{"compound": "rhombohedral intermetallic AuSn2", "space_group": "R-3m, no. 166", "method": "LDA", "atomic volume [Å^3/atom]": 24.2, "lab value": "AuSn2 (Pbca): volume 23.72 Å³/atom (diffraction)"}
{"compound": "cubic intermetallic CuPbBi", "space_group": "F-43m, no. 216", "system": "at 3 GPa", "method": "SG4", "atomic volume [Å^3/atom]": 23.8}
{"compound": "CuAg2C3N3S3", "space_group": "Cm", "method": "GGA-PBEsol", "electron band mass [mₑ]": 0.55}
{"compound": "rhombohedral In6NP4As", "space_group": "R3, no. 146", "system": "+2% biaxial strain in the (0001) plane", "method": "mBEEF", "remark": "doubtful: the gap is so narrow that the bands may be crossed or inverted", "calculated minimum direct energy gap [eV]": 0.066}